[GGA-PBE] Al4GaScN6 [Cm, no. 8]: computed Eg (direct) = 3.411 eV
[GGA-PBEsol] VBiK4Cl12 [R-3m, no. 166]: largest on-site spin moment = 0.631 μ_B
[GGA-PBEsol] Mn3BN3 [P4/mmm, no. 123]: volume per atom = 8.4 Å³/atom
[PET-OMat-S (machine-learned potential)] SiC [Cm, no. 8]: formation energy from the elements = 0.45 eV/atom; vs experimental value: SiC (phase not stated): formation enthalpy = -15 kcal/mol (298 K)
[GGA-PBEsol] YCI, 2D sheet, uniaxial Δa/a0 = +2.25% at fixed transverse dimensions, with a the shortest lattice vector: DOS near EF (about ±0.2 eV) = 0.268 states/eV per atom, E(ε) − E(0) = 3.016 meV/atom, uniaxial stress (tension positive) = 2.213 N/m
[rev-vdW-DF2] CuFeI4 [Cm], -1.5% biaxial strain in the (001) plane: DOS near EF (about ±0.2 eV) = 1.089 states/eV per atom, DOS spin polarization near EF = -34.73 %, largest on-site spin moment = 3.344 μ_B, E(ε) − E(0) = 2.519 meV/atom, average in-plane normal stress (+ tensile, − compressive) = -0.889 GPa
[PET-MAD-S 1.6 (machine-learned potential)] fluorite-type CoSi2, +1.6% (001) biaxial strain, out-of-plane dimension fixed: softest optical mode frequency at q = 0 (negative if unstable) = 276.6 cm-1
[SevenNet-l3i5 (machine-learned potential)] SrMg2Bi2 [P-3m1]: volume per atom = 32.9 Å³/atom
[rigid-ion Morse (force field)] MgSrO2 [Pnma, no. 62]: bulk modulus = 72 GPa
[AM05] SnMgC2N4 [C2/m, no. 12]: computed Eg (direct) = 1.112 eV
[GGA-PBEsol] NbLa3O7 [Cmcm, no. 63], (001)-plane biaxial strain: -3.6%: E(ε) − E(0) = 32.49 meV/atom, average in-plane normal stress (+ tensile, − compressive) = -10.19 GPa
[GGA-PBEsol] SnBaCs2I6 [P4/m, no. 83]: unit-cell parameter a = 8.720 angstrom, cell length c = 6.549 angstrom, ρ_calc = 4.279 g/cc, average nearest-neighbor distance = 3.315 angstrom, d_min(I–first shell) = 3.109 angstrom, longest I bond length in the first coordination shell = 3.365 angstrom
[r2SCAN meta-GGA] Ge, 2D sheet (remark: doubtful): vacuum work function = 4.60 eV
[MACE-MPA-0 (machine-learned potential)] Li5F3Cl2 [R-3m, no. 166], external pressure of 3 GPa: volume per atom = 11.4 Å³/atom
[DFT-LDA] Sn3Ge5Se7Te [Pm, no. 6] (remark: doubtful: it includes the strain energy of another functional's geometry): formation energy from the elements = -0.24 eV/atom
[GGA-PBEsol] rock-salt BiSc [Fm-3m, no. 225] (remark: without LO-TO splitting): maximum zone-center phonon frequency (no LO-TO splitting) = 196 cm-1
[GGA-PBEsol] ordered In0.5Al0.5N [P3m1, no. 156]: volume per atom = 12.9 Å³/atom
[DFT-LDA] Ni2PtFe [Pmmm, no. 47], (001)-plane biaxial strain: -1.2%: net magnetic moment μ = 1.00 Bohr magnetons per atom
[DFT-LDA] ScSbSe3 [Immm, no. 71], external pressure of 4 GPa: computed band gap Eg = 0.00 eV
[GGA-PBEsol] Al5GaN3As3 [P3m1, no. 156]: volume per atom = 15.9 Å³/atom
[optB88-vdW] ScSbSe2Te [R3m]: volume per atom = 28.4 Å³/atom
[r2SCAN meta-GGA] Li2Mn3GaO8 [R-3m], at 16 GPa: unit-cell parameter a = 5.538 angstrom, cell length c = 13.94 angstrom, ρ_calc = 5.064 g/cc, average nearest-neighbor distance = 1.860 angstrom, d_min(Ga–first shell) = 1.941 angstrom, longest Ga bond length in the first coordination shell = 1.941 angstrom
[GGA-PBEsol] zinc-blende CdSe, (001)-plane biaxial strain: +2%: ρ_calc = 5.576 g/cc, average nearest-neighbor distance = 2.647 angstrom, d_min(Se–first shell) = 2.647 angstrom, longest Se bond length in the first coordination shell = 2.647 angstrom, lattice strain perpendicular to the (001) planes = -2.952 %; vs experimental value: unstrained CdSe (zincblende, F-43m): density = 5.67 g/cm³
[PET-OMAD-S (machine-learned potential)] Cd3ZnHg2SSe5 [P3m1, no. 156]: volume per atom = 26.8 Å³/atom
[GGA-PBEsol] rock-salt AgCl [Fm-3m], +2.4% biaxial strain in the (111) plane, other dimensions held: E(ε) − E(0) = 7.554 meV/atom, average in-plane normal stress (+ tensile, − compressive) = 2.502 GPa
[LAK] Li3SbTe4 [Pm-3m, no. 221]: DOS near EF (about ±0.2 eV) = 0.562 states/eV per atom
[PET-MAD-S 1.6 (machine-learned potential)] CSi7 [R3, no. 146], (0001)-plane biaxial strain: +0.8%: E(ε) − E(0) = 1.321 meV/atom, average in-plane normal stress (+ tensile, − compressive) = 1.629 GPa
[GGA-PBEsol] Nb2TaTiN4 [P4/mmm, no. 123], external pressure of 3 GPa: ΔV/V = -0.886 %
[MACE-MPA-0 (machine-learned potential)] cubic HfPbO3, relaxed from Pm-3m: volume per atom = 14.4 Å³/atom; vs experimental value: HfPbO3 (Pbam): volume = 14.10 Å³/atom (100 K, diffraction)
[PET-OMat-S+D3(BJ) (machine-learned potential)] Ga2SiTe [P3m1, no. 156], (0001)-plane biaxial strain: +1%: volume per atom = 26.0 Å³/atom
[GW (G₀W₀@LDA)] Cs2BrCl [P4/mmm]: computed Eg (direct) = 7.023 eV
[PBE+U] Cr4KF13 [I-4, no. 82]: largest on-site spin moment = 2.910 μ_B